{"compound": "Ge1 Mg1 S3", "space_group": "R-3", "method": "MACE-MPA-0 (machine-learned potential)", "lowest zone-center optical phonon frequency (negative if imaginary) [1/cm]": 90.82}
{"compound": "Ga4 N2 P1 Sb1", "space_group": "R3m", "method": "HSE06", "remark": "doubtful: the cells may differ in a second way, such as a distortion that only some of them made, so their differences needn't come from the stated change", "calculated E_gap [eV]": 0.00}
{"compound": "As2 Bi2 Ti1 Zr3", "space_group": "P3m1", "method": "r²SCAN", "lowest zone-center optical phonon frequency (negative if imaginary) [1/cm]": 70.12}
{"compound": "Al1 As4 Ga5 P2", "space_group": "R3", "method": "HSE06", "calculated E_gap [eV]": 1.64}
{"compound": "Al1 In3 S2 Se4", "space_group": "Cm", "system": "with the lattice vectors of AlGa3S2Se4", "method": "HSE06", "remark": "without LO-TO splitting", "highest phonon wavenumber at q = 0 (without LO–TO splitting) [1/cm]": 493}
{"compound": "Al2 Ba1 C2", "space_group": "P-3m1", "method": "PBEsol", "formation energy per atom [eV atom⁻¹]": 0.00}
{"compound": "Be2 Hg1 Mg1 Te4", "space_group": "P-42m", "method": "SCAN+rVV10", "remark": "doubtful", "CBM effective mass [m₀]": 0.12}
{"compound": "A15 Ta3Au", "space_group": "Pm-3n", "method": "r²SCAN", "atomic volume [Å3/atom]": 17.7, "expt.": "volume = 17.78 Å³/atom (diffraction)"}
{"compound": "Ge1 La1 Pd1", "space_group": "P63/mmc", "method": "r²SCAN", "DOS near EF (about ±0.2 eV) [states/eV per atom]": 0.912, "unscreened plasma energy averaged over polarisation directions [eV]": 4.329, "free-carrier plasma energy in the ab plane [eV]": 5.055, "ħω_p,c [eV]": 2.263, "directionally averaged resistivity–mean free path product [10⁻¹⁶ Ω m²]": 12.55, "ρ0λ within the basal plane [10⁻¹⁶ Ω m²]": 10.10}
{"compound": "Ta1 V5", "space_group": "Cmmm", "system": "with the lattice vectors of TaW5", "method": "LDA", "DOS near EF (about ±0.2 eV) [states/eV per atom]": 2.006}
{"compound": "Ag4 Br1 I3", "space_group": "I-42m", "method": "MGGAC", "CBM effective mass [m₀]": 0.26}
{"compound": "Al1 Cu4 Sc1", "space_group": "F-43m", "method": "SevenNet-0 (machine-learned potential)", "longitudinal sound speed in the polycrystalline material [km s⁻¹]": 4.797, "isotropic aggregate VS [km s⁻¹]": 2.110, "Debye temperature ΘD from the average sound velocity [K]": 295.1}
{"compound": "Ni2 W1", "space_group": "Immm", "method": "r²SCAN", "cell parameter a [Å]": 2.632, "b-axis lattice constant [Å]": 3.606, "c-axis lattice parameter [Å]": 7.653, "density ρ [g/cm^3]": 13.77, "average nearest-neighbor distance [Å]": 2.531, "minimum first-shell coordination distance d_min of Ni [Å]": 2.531}
{"compound": "Al4PAs2Sb", "space_group": "P-42m", "method": "r²SCAN", "hole effective mass (harmonic mean over directions) [m₀]": 0.269}
{"compound": "Ca1 Cd1 O8 Sn3", "space_group": "Cm", "method": "r²SCAN", "mean distance between the cadmium site and the 6 closest atoms [Å]": 2.379}
{"compound": "Ba2CuNiGe6", "space_group": "Amm2", "system": "at 2 GPa", "method": "r²SCAN+SOC", "atomic volume [Å3/atom]": 20.2}
{"compound": "lead metastannate", "space_group": "R-3", "method": "GW (G0W0 from HSE06)", "calculated E_gap [eV]": 4.85, "expt.": "PbSnO3 (Fd-3m): band gap = 2.8 eV (powder, UV-vis diffuse reflectance)"}
{"compound": "Pb4 Se2 Sn1 Te3", "space_group": "R3m", "method": "MACE-MPA-0 (machine-learned potential)", "GH [GPa]": 20.56, "Young's modulus (Voigt–Reuss–Hill average) [GPa]": 52.57, "c11 [GPa]": 65.77, "c12 [GPa]": 22.57, "c13 [GPa]": 30.79, "c33 [GPa]": 56.65}
{"compound": "Sr4 Zn1", "space_group": "Pm-3m", "system": "with the lattice vectors of Sr4Ag", "method": "WC", "remark": "doubtful", "DOS near EF (about ±0.2 eV) [states/eV per atom]": 1.018}
{"compound": "Al1 Co1 Ni1 Ru1", "space_group": "Pmmm", "method": "HSE06", "remark": "doubtful", "atomic volume [Å3/atom]": 12.5}
{"compound": "Ge1 Hg1 Rb2 Se4", "space_group": "I-42m", "method": "PET-OMAD-S (machine-learned potential)", "formation energy per atom [eV atom⁻¹]": -0.69}
{"compound": "ScTi5", "space_group": "P-62m", "method": "PET-OMAD-S (machine-learned potential)", "c44 [GPa]": 37.66, "Poisson's ratio νH in the Hill approximation": 0.304, "longitudinal sound speed in the polycrystalline material [km s⁻¹]": 5.688, "isotropic aggregate VS [km s⁻¹]": 3.018, "Debye temperature ΘD from the average sound velocity [K]": 385.4}
{"compound": "rock-salt strontium monoxide", "system": "under uniaxial strain of +1% in the [110] direction, other dimensions fixed", "method": "PBEsol", "energy difference ΔE with respect to the unstrained lattice [meV/atom]": 0.826, "uniaxial tensile stress (negative in compression) [GPa]": 1.669}
{"compound": "B4 Ni3 Rh3 Sc2", "space_group": "Cmmm", "method": "r²SCAN", "DOS near EF (about ±0.4 eV) [states/eV per atom]": 0.377, "highest Γ-point phonon frequency of the simulation cell [1/cm]": 758.0}
{"compound": "Ta4ZnGeC2", "space_group": "P-6m2", "system": "on the lattice of V4ZnGeC2", "method": "r²SCAN", "bulk resistivity at room temperature [μΩ-cm]": 33.4}
{"compound": "CaMgAu2", "space_group": "P4/mmm", "method": "AM05", "atomic volume [Å3/atom]": 20.4}
{"compound": "sodium zinc antimonide", "space_group": "P-6m2", "method": "r²SCAN", "calculated min. direct gap [eV]": 1.073}
{"compound": "Mg4RhNi", "space_group": "I422", "method": "PBEsol+DMFT", "largest screened d-shell local moment in the paramagnetic phase [Bohr magnetons]": 0.046, "maximum short-time (τ = 0) d-shell moment [Bohr magnetons]": 0.886, "mass enhancement m*/m": 1.102}
{"compound": "Mo1 N2 Zr1", "space_group": "Pmmn", "method": "r²SCAN", "density ρ [g/cm^3]": 8.117, "average nearest-neighbor distance [Å]": 2.208, "cell parameter a [Å]": 3.142, "b-axis lattice constant [Å]": 4.408, "c-axis lattice parameter [Å]": 6.357, "mean distance between the molybdenum site and the 6 closest atoms [Å]": 2.217}
{"compound": "In2 S1 Te1", "space_group": "Pmn21", "system": "[001] axis strained uniaxially by -1%", "method": "LDA", "remark": "doubtful: it relaxed to a cell whose proportions differ from the given one's by over 8%", "energy difference ΔE with respect to the unstrained lattice [meV/atom]": 0.694, "uniaxial tensile stress (negative in compression) [GPa]": -0.825}
{"compound": "dizirconium silicide", "space_group": "I4/mcm", "system": "+0.8% (001) biaxial strain", "method": "SCAN", "DOS near EF (about ±0.2 eV) [states/eV per atom]": 0.447}
{"compound": "Ba3 Cd1 O8 Sn2", "space_group": "Pm", "method": "HSE06", "remark": "doubtful: it includes the strain energy of another functional's geometry", "formation energy per atom [eV atom⁻¹]": -2.02}